First-principles data

With PET-OMAD-S (machine-learned potential), we obtain for orthorhombic Ti2PtPd3 [Pmm2] a volume of 14.8 Å³/atom. Calculations on cubic LaYPd2 [Fm-3m] with DFT-PBEsol yield a volume of 22.3 Å³/atom. Calculations on α-As2Se3 (+1.5% (010) biaxial strain) with rVV10 yield a volume of 27.2 Å³/atom. In the lab, unstrained As2Se3 (P21/c) shows a volume of 25.62 Å³/atom (diffraction). Calculations on stannite Cu2HgGeS4 [I-42m] (-0.5% biaxial strain in the (110) plane) with DFT-PBEsol yield a volume of 19.4 Å³/atom. In the lab, unstrained Cu2HgGeS4 (I-42m) shows a volume of 19.84 Å³/atom (diffraction). With DFT-PBEsol, we obtain for monoclinic CuCd2InSe4 [Cm] (+1% (010) biaxial strain) a volume of 26.3 Å³/atom. Calculations on Mg8SeSTe6 [Pm] (-2% uniaxial strain along [010]) with DFT-PBEsol yield a volume of 30.6 Å³/atom. Calculations on Al4P3Sb [Amm2] (-2.4% uniaxial strain along [100]) with DFT-PBEsol yield a volume of 22.2 Å³/atom. With DFT-r2SCAN, we obtain for zinc-blende ZnS [F-43m] a volume of 19.5 Å³/atom. Measurements on it find a volume of 19.84 Å³/atom (diffraction).